DFT results

Q: What does HSEsol give for tetragonal Be₁₆Zn₁₅PbSe₃₂ (I4̄, No. 82)?
A: The calculated Eg^SOC is 2.08 eV, the density ρ is 5.09 g/cc and the E_compound − E_competing phases is 39 meV/atom.

Q: What does HSE06 give for hexagonal InYO₃ (P6₃cm, No. 185)?
A: The calculated VBM–CBM gap is 3.57 eV.
As measured, it has a band gap of 3.8 eV (powder, diffuse reflectance edge).

Task: estimate the r2SCAN+rVV10 result for neutral V_Te in orthorhombic InScTe₃ (Cmc2₁, No. 36) (μ_Te at the Te-rich limit).
Answer: formation energy E_f 1.85 eV

Q: What does r2SCAN give for the hexagonal Ta₃Se₄ (134̄0) surface (P6₃/m, No. 176)?
A: The surface energy per unit area is 0.70 J/m².

Task: estimate the revTPSS result for tetragonal ZnRu₂Sc₃ (P4/mmm, No. 123).
Answer: E_form -0.50 eV/atom

Q: What does r2SCAN give for monoclinic Ti₃Hf₂C₄ (C2/m, No. 12)?
A: The net spin moment is 0.00 μB/atom.

Q: What does r2SCAN give for tetragonal CuNi₆Cr (P4/mmm, No. 123)?
A: The density ρ is 8.98 g/cc, the E_compound − E_competing phases is 31 meV/atom, the atomisation energy per atom is 4.38 eV/atom and the DOS(EF) is 0.90 per eV per atom.

Q: What does r2SCAN+rVV10 give for orthorhombic SnHgSe (Cmme, No. 67)?
A: The E_form is -0.28 eV/atom.

Task: estimate the r2SCAN+rVV10 result for orthorhombic Al₂GaN₃ (Cmc2₁, No. 36).
Answer: cell volume per atom 10.7 Å³/atom

Q: What does r2SCAN give for BaHfN2 (P4/nmm)?
A: The shear modulus of elasticity is 45 GPa and the Young modulus is 119 GPa.

Task: estimate the r2SCAN+rVV10 result for tetragonal ordered Sn₀.₅Ge₀.₂₅Si₀.₂₅ (I4̄2d, No. 122).
Answer: E_form 0.09 eV/atom

Task: estimate the r2SCAN result for monoclinic RuInO₄ (P2/c, No. 13).
Answer: net spin moment 0.00 μB/atom